First-principles data

CaLu2TiP4 in P2/m; MACE-MPA-0 (machine-learned potential); Voigt–Reuss–Hill shear modulus: 54.74 GPa; Hill Young's modulus EH: 135.7 GPa; Hill-averaged Poisson ratio: 0.239; polycrystalline longitudinal elastic wave velocity vl: 5.254 km/s; S-wave velocity of the polycrystalline material: 3.075 km/s; θD^el: 373.1 K
As₄Ta₃ in I4/mmm; MACE-MPA-0 (machine-learned potential); Voigt–Reuss–Hill shear modulus: 104.0 GPa; Hill Young's modulus EH: 257.4 GPa; c11: 312.6 GPa; c12: 161.4 GPa; c13: 86.29 GPa; c33: 222.8 GPa
Al₆CoCu₃ in P3m1; PET-OMat-S (machine-learned potential); Voigt–Reuss–Hill shear modulus: 67.51 GPa; Hill Young's modulus EH: 168.6 GPa; c11: 199.7 GPa; c12: 80.27 GPa; c13: 48.48 GPa; c33: 252.6 GPa
Ca2Au2AsSb in P3m1; MACE-MPA-0 (machine-learned potential); Voigt–Reuss–Hill shear modulus: 24.65 GPa; Hill Young's modulus EH: 63.51 GPa; c11: 118.5 GPa; c12: 65.42 GPa; c13: 30.33 GPa; c33: 42.97 GPa
C₂CrMo₂N₂W in P3̄m1; MACE-MPA-0 (machine-learned potential); Voigt–Reuss–Hill shear modulus: 182.6 GPa; Hill Young's modulus EH: 477.7 GPa; c11: 638.7 GPa; c12: 274.4 GPa; c13: 279.5 GPa; c33: 812.7 GPa
Ba₂GaNbO₆ in P4/mmm; GGA-PBEsol; Voigt–Reuss–Hill shear modulus: 99.21 GPa; Hill Young's modulus EH: 246.6 GPa; c11: 313.6 GPa; c12: 103.0 GPa; c13: 100.1 GPa
Co₂Fe₅Ni in I4/mmm; PET-OMat-S (machine-learned potential); Voigt–Reuss–Hill shear modulus: 71.38 GPa; Hill Young's modulus EH: 187.8 GPa; c11: 212.0 GPa; c12: 146.8 GPa; c13: 147.5 GPa; c33: 217.4 GPa
Br₂LiO₄Sb₃ in Amm2, on the lattice of LiSb3O4Cl2; SevenNet-l3i5+D3(BJ) (machine-learned potential); Voigt–Reuss–Hill shear modulus: 30.65 GPa; Hill Young's modulus EH: 81.07 GPa; Hill-averaged Poisson ratio: 0.323; polycrystalline longitudinal elastic wave velocity vl: 4.368 km/s; S-wave velocity of the polycrystalline material: 2.236 km/s; θD^el: 295.0 K
Al₃Co₃Ti₂ in R3̄m; r²SCAN; Voigt–Reuss–Hill shear modulus: 96.82 GPa; Hill Young's modulus EH: 241.4 GPa; c11: 301.8 GPa; c12: 82.65 GPa; c13: 82.72 GPa; c33: 329.8 GPa
CrIr₆Ta in P4/mmm; MACE-MPA-0 (machine-learned potential); Voigt–Reuss–Hill shear modulus: 220.8 GPa; Hill Young's modulus EH: 548.5 GPa; c11: 669.9 GPa; c12: 163.5 GPa; c13: 234.4 GPa; c33: 583.8 GPa
P₂TeZr₂ in Immm; PET-OMat-S (machine-learned potential); Voigt–Reuss–Hill shear modulus: 36.46 GPa; Hill Young's modulus EH: 90.39 GPa; Hill-averaged Poisson ratio: 0.239; polycrystalline longitudinal elastic wave velocity vl: 4.670 km/s; S-wave velocity of the polycrystalline material: 2.733 km/s; θD^el: 307.3 K
ordered Ti₀.₇₅Hf₀.₂₅Mn in Fmmm; SevenNet-0 (machine-learned potential); Voigt–Reuss–Hill shear modulus: 35.07 GPa; Hill Young's modulus EH: 98.60 GPa; Hill-averaged Poisson ratio: 0.406; polycrystalline longitudinal elastic wave velocity vl: 5.264 km/s; S-wave velocity of the polycrystalline material: 2.099 km/s; θD^el: 292.8 K
MgTi2C in R3m; SevenNet-0 (machine-learned potential); Voigt–Reuss–Hill shear modulus: 37.27 GPa; Hill Young's modulus EH: 97.30 GPa; c11: 178.3 GPa; c12: 66.73 GPa; c13: 48.14 GPa; c33: 102.0 GPa
C₄Hf₂MoSi in P3m1, P3m1 order with 30% unlike pairs; PET-MAD-S 1.6 (machine-learned potential); Voigt–Reuss–Hill shear modulus: 70.77 GPa; Hill Young's modulus EH: 186.4 GPa; c11: 266.9 GPa; c12: 108.8 GPa; c13: 117.8 GPa; c33: 313.0 GPa
AuTe₂Y in P3̄m1; AM05 (remark: doubtful: the cell is unstable against strain in DFT); Voigt–Reuss–Hill shear modulus: 18.12 GPa; Hill Young's modulus EH: 50.05 GPa; c11: 91.94 GPa; c12: 50.65 GPa; c13: 58.73 GPa; c33: 117.0 GPa
SrSc2FeO6 in R-3; CHGNet 0.3.0 (machine-learned potential); Voigt–Reuss–Hill shear modulus: 45.04 GPa; Hill Young's modulus EH: 116.8 GPa; c11: 210.7 GPa; c12: 79.10 GPa; c13: 43.79 GPa; c33: 137.6 GPa
ordered W₀.₀₆₂₅Mo₀.₉₃₇₅ in Pm3̄m; EAM (force field); Voigt–Reuss–Hill shear modulus: 125.5 GPa; Hill Young's modulus EH: 326.0 GPa; c11: 458.9 GPa; c12: 175.2 GPa; c44: 115.7 GPa; Hill-averaged Poisson ratio: 0.299
Ru6Al5P in Immm; PET-OMat-S (machine-learned potential); Voigt–Reuss–Hill shear modulus: 109.8 GPa; Hill Young's modulus EH: 280.4 GPa; Hill-averaged Poisson ratio: 0.277; polycrystalline longitudinal elastic wave velocity vl: 6.645 km/s; S-wave velocity of the polycrystalline material: 3.691 km/s; θD^el: 517.1 K
Al₁₂Cu₂LaSr in I4/mmm; PET-OMAD-S (machine-learned potential); Voigt–Reuss–Hill shear modulus: 34.52 GPa; Hill Young's modulus EH: 88.67 GPa; c11: 110.0 GPa; c12: 32.68 GPa; c13: 55.06 GPa; c33: 116.9 GPa
Ca₂O₄Ti in P4₁22; SevenNet-l3i5 (machine-learned potential); Voigt–Reuss–Hill shear modulus: 39.22 GPa; Hill Young's modulus EH: 105.2 GPa; c11: 191.3 GPa; c12: 74.07 GPa; c13: 95.74 GPa; c33: 111.1 GPa
CuSbSr in P4/nmm; LDA (remark: doubtful: differences from other cells or methods may come from unequal k-meshes, smearings or other settings); Voigt–Reuss–Hill shear modulus: 31.15 GPa; Hill Young's modulus EH: 79.46 GPa; c11: 106.5 GPa; c12: 31.27 GPa; c13: 40.46 GPa; c33: 93.55 GPa [experiment: CuSbSr (P63/mmc): shear modulus = 35 GPa (polycrystal, 99% dense, 295 K, sing-around ultrasonics), Young's modulus = 85 GPa (polycrystal, 99% dense, 295 K, sing-around ultrasonics)]
Ga5PSb4 in I-4, at 3 GPa; r²SCAN; Voigt–Reuss–Hill shear modulus: 40.18 GPa; Hill Young's modulus EH: 101.6 GPa; c11: 117.2 GPa; c12: 44.34 GPa; c13: 53.46 GPa
TiZnMg2 in P4/mmm; SevenNet-l3i5 (machine-learned potential); Voigt–Reuss–Hill shear modulus: 27.20 GPa; Hill Young's modulus EH: 71.37 GPa; c11: 80.61 GPa; c12: 59.38 GPa; c13: 50.04 GPa; c33: 89.14 GPa
Bi₂In₅P₂Sb in C2; MACE-MPA-0 (machine-learned potential); Voigt–Reuss–Hill shear modulus: 15.50 GPa; Hill Young's modulus EH: 41.53 GPa; Hill-averaged Poisson ratio: 0.340; polycrystalline longitudinal elastic wave velocity vl: 3.290 km/s; S-wave velocity of the polycrystalline material: 1.620 km/s; θD^el: 168.7 K